Formula & Space group & observed & Method & Shear elastic modulus [GPa] & Modulus of elasticity [GPa] & Poisson ratio & Volumetric mass density [g/cc] & Bulk modulus of elasticity [GPa] & Universal elastic anisotropy (AU) \\
\hline
Tl2Mg(SO4)2·6H2O & P21/c & density = 3.573 g/cm³ (293 K) & r2SCAN meta-GGA & 9.1 & 24.7 & 0.35 & 3.60 & 27.0 & 0.94 \\
NiAuBi2 & P-3m1 & - & r2SCAN meta-GGA & 26.3 & 71.8 & 0.37 & 12.4 & 89.2 & 0.69 \\
La3YSc4O12 & Pm & - & r2SCAN meta-GGA & 85.7 & 220 & 0.28 & 5.57 & 169 & 0.05 \\
TiRuZn4 & F-43m & - & r2SCAN meta-GGA & 92.8 & 233 & 0.26 & 8.38 & 159 & 0.11 \\
LuNbO4 & P2/c & - & r2SCAN meta-GGA & 68.4 & 180 & 0.32 & 7.80 & 159 & 0.48 \\
Ta2Ru5SiB2 & P4/mbm & - & r2SCAN meta-GGA & 168 & 426 & 0.27 & 12.2 & 308 & 0.03 \\
MgMnTi2O6 & R3 & - & r²SCAN+U & 82.8 & 215 & 0.30 & 4.26 & 174 & 0.34 \\
Mg6PtAg5 & Cmmm & - & r2SCAN meta-GGA & 32.5 & 85.6 & 0.32 & 6.94 & 77.4 & 2.6 \\
NaCl-type CeN & - & density = 7.89 g/cm³ (cubic, 298 K), bulk modulus = 135.2 GPa (powder, angle-dispersive synchrotron XRD in diamond anvil cell) & r2SCAN meta-GGA & 79.7 & 196 & 0.23 & 7.81 & 123 & 0.01 \\
YScIr2Ge4 & Immm & - & r2SCAN meta-GGA & 57.3 & 151 & 0.32 & 9.20 & 137 & 0.52 \\
NiP3 & Im-3 & density = 4.19 g/cm³ & r2SCAN meta-GGA & 83.7 & 206 & 0.23 & 4.25 & 127 & 0.03 \\
ZrNiAs & P-6m2 & - & r2SCAN meta-GGA & 82.1 & 211 & 0.28 & 7.79 & 157 & 0.16 \\
Hf4TaZn3 & P4/mmm & - & r2SCAN meta-GGA & 44.4 & 120 & 0.35 & 12.3 & 129 & 4.5 \\
NiPdPt2 & P4/mmm & - & r2SCAN meta-GGA & 91.1 & 241 & 0.33 & 16.3 & 230 & 0.42 \\
KTbP4O12 & P2_1 & - & r2SCAN meta-GGA & 40.6 & 98.0 & 0.21 & 3.59 & 54.8 & 0.34 \\
marcasite RuP2 & - & density = 6.26 g/cm³ (loellingite, 298 K) & r2SCAN meta-GGA & 153 & 365 & 0.20 & 6.19 & 197 & 0.46 \\